Computed values

We ran DFT (r2SCAN) on kesterite Cu2ZnSnS4 and found that its bulk elastic modulus is 77 GPa. Experimentally, it has a bulk modulus of 74 GPa (ordered kesterite, 300 K, high-pressure powder XRD).
We ran DFT (PBE) on α-Al4SiC4 and found that its bulk elastic modulus is 153 GPa. In the lab, Al4SiC4 (P63mc) shows a bulk modulus of 182 GPa (powder, 295 K, energy-dispersive synchrotron X-ray diffraction to 6 GPa).
We ran r2SCAN+rVV10 on CsCrSe2 [R-3m, no. 166] and found that its bulk elastic modulus is 50 GPa.
When LaAuIn [P-62m, no. 189] is calculated with DFT (r2SCAN), the bulk elastic modulus is 78 GPa.